First-principles data

hybrid DFT (HSE06) predicts that the (10-11) surface of Ba2LaFe3O9 (P-3m1) (ending in half a plane of FeO2 over LaO, FeO2 and BaO, from the bulk band edges) has an ionisation energy of 4.88 eV.

DFT (r2SCAN) predicts that the (100) surface of half-Heusler TbNiSb (F-43m) (ending in half a plane of Ni over TbSb, from the bulk band edges) (remark: 4f levels left out) has an ionisation energy of 3.76 eV.

hybrid DFT (HSE06) gives the (001) surface of AgIn2AsS2 (I-4m2) (ending in half a plane of Ag over S, from the bulk band edges) an ionisation energy of 5.71 eV.

r2SCAN+U gives the (110) surface of Sr3Fe2O5 (strontium iron oxide) (Cmmm, #65) (terminated by a half-occupied layer of Sr, with O beneath, from the bulk band edges) an ionisation energy of 3.55 eV.

r2SCAN+rVV10 gives the (001) surface of GeNTe (C2/m) (ending in Te over Ge, from the bulk band edges) an ionisation energy of 4.12 eV.

r2SCAN+U gives the (10-10) surface of Zn2Ni3O8 (zinc nickel oxide) (P63mc, #186) (terminated by a half-occupied layer of O, with O beneath, from the bulk band edges) an ionisation energy of 7.11 eV.

DFT (r2SCAN) predicts that the (101) surface of K2HgO2 (potassium mercury oxide) (I4/mmm, #139) (K-terminated, with O beneath, from the bulk band edges) has an ionisation energy of 3.43 eV.

DFT (r2SCAN) gives the (11-20) surface of Na3Ca3GaP4 (sodium calcium gallium phosphide) (P63mc, #186) (terminated by Na (out of NaCaP), with CaP (out of NaCaP) and NaCaGaP2 beneath, from the bulk band edges) an ionisation energy of 2.53 eV.

DFT (r2SCAN) gives the (010) surface of CsB9H14 (P-1) (ending in H over BH2, from the bulk band edges) an ionisation energy of 5.89 eV.

hybrid DFT (HSE06) gives the (001) surface of Ag2Mg2SeO6 (C2/m) (ending in half a plane of Ag over 3 O, from the bulk band edges) an ionisation energy of 3.88 eV.

hybrid DFT (HSE06) gives the (10-11) surface of GaAl3O6 (R-3) (ending in AlO over O and AlO, from the bulk band edges) an ionisation energy of 8.14 eV.

DFT (r2SCAN) gives the (100) surface of niningerite (MgS) (MgS-terminated, with MgS beneath, from the bulk band edges) an ionisation energy of 5.63 eV.

hybrid DFT (HSE06) gives the (001) surface of BaFe2(PO4)2 (P1, #1) (Fe-terminated, with 3 O beneath, from the bulk band edges) an ionisation energy of 5.66 eV.

hybrid DFT (HSE06) gives the (0001) surface of antarcticite (CaCl2·6H2O) (Cl-terminated, with 3 H beneath, from the bulk band edges) an ionisation energy of 9.17 eV.

DFT (r2SCAN) predicts that the (010) surface of Ga7AlO12 (P-1) (ending in O over Ga, O and Ga, from the bulk band edges) has an ionisation energy of 7.85 eV.

DFT (r2SCAN) gives the (010) surface of RbCdZrF7 (rubidium cadmium zirconium fluoride) (Cmcm, #63) (terminated by a half-occupied layer of Rb, with F beneath, from the bulk band edges) an ionisation energy of 7.31 eV.

r2SCAN+U predicts that the (121) surface of LaCrO3 (lanthanum chromium oxide) (Pnma, #62) (terminated by 4 O, with O beneath, from the bulk band edges) has an ionisation energy of 5.48 eV.

hybrid DFT (HSE06) predicts that the (10-10) surface of hexagonal CdSe (CdSe-terminated, with CdSe beneath, from the bulk band edges) has an ionisation energy of 6.32 eV. When CdSe (P63mc) is measured, the ionisation energy is 6.62 eV (photoemission).

r2SCAN+U predicts that the (010) surface of orthorhombic perovskite CaCrO3 (O-terminated, with Cr beneath, from the bulk band edges) has an ionisation energy of 5.92 eV.

hybrid DFT (HSE06) gives the (001) surface of gamma-MnO2 (C2/m, #12) (O-terminated, with O and Mn beneath, from the bulk band edges) an ionisation energy of 8.88 eV.

DFT (r2SCAN) gives the (11-21) surface of Ba3P6O6N8 (P-3) (ending in N over P, from the bulk band edges) an ionisation energy of 6.04 eV.

hybrid DFT (HSE06) predicts that the (01-15) surface of Ba3V2Se8 (barium vanadium selenide) (R-3m, #166) (terminated by 3 Se, with Se beneath, from the bulk band edges) has an ionisation energy of 5.55 eV.

hybrid DFT (HSE06) gives the (100) surface of orthorhombic Sr2Ge (Sr-terminated, with Sr beneath, from the bulk band edges) an ionisation energy of 2.34 eV.

r2SCAN+rVV10 gives the (013) surface of DySI (Pmmn, #59) (I-terminated, with S and Dy beneath, from the bulk band edges) (remark: 4f levels left out) an ionisation energy of 6.71 eV.